Computed values

formula; space group; method; remark; incompressibility [GPa]; experimental value
K₆TaNbSe₈; No. 146; PET-MAD-S 1.6 (machine-learned potential); -; 17; -
Mg₁₄SiAs; No. 38; SevenNet-l3i5 (machine-learned potential); -; 34; -
Pb₂RuNbO₆; No. 127; MACE-MPA-0 (machine-learned potential); -; 157; -
ordered NiGe₀.₂₅Si₀.₇₅; No. 26; SevenNet-0 (machine-learned potential); -; 156; -
B2 cobalt aluminide; No. 221; MACE-MPA-0 (machine-learned potential); -; 190; bulk modulus = 162 GPa
Sc₂InAlN₄; No. 12; PBE; -; 193; -
MnFeCr₄S₈; No. 216; SevenNet-0 (machine-learned potential); not the ground state; 44; -
Y₂Sc₂InN₅; No. 160; PET-OMAD-S (machine-learned potential); -; 178; -